Calculated properties

DFT-PBEsol run on BaCaTi2O6 (P4/mmm), biaxially strained by -1.5% in the (001) plane finished: volume = 11.8 Å³ per atom
DFT-PBEsol run on CuVOTe (P4/nmm) finished: magnetic moment = 0.52 μB per atom
RPBE run on SnZnTe2 (R-3m) finished: volume = 29.1 Å³ per atom
GFN1-xTB (tight binding) run on NbSe2, two-dimensional crystal (remark: without LO-TO splitting) finished: highest zone-center phonon = 267 cm⁻¹
PET-MAD-S 1.6 (machine-learned potential) run on LiInS2 (P3m1) finished: bulk modulus = 37 GPa
DFT-PBE run on Na4RuIrO6 (C2) (remark: doubtful: the gap is so narrow that the bands may be inverted) finished: hole mass (harmonic mean over directions) = 2.097 m_e
DFT-PBEsol run on MgW (Cmmm), biaxially strained by +1.5% in the (001) plane finished: volume = 17.0 Å³ per atom; vs experimental value: unstrained MgW (P2/c): volume = 32.58 Å³/atom (diffraction)
DFT-r2SCAN run on InGa2AlO6 (R3), R3 site ordering, fraction of unlike pairs = 23% (remark: doubtful: it includes the strain energy of another functional's geometry) finished: energy relative to the R3 order with 54% unlike pairs = 3.853 meV/atom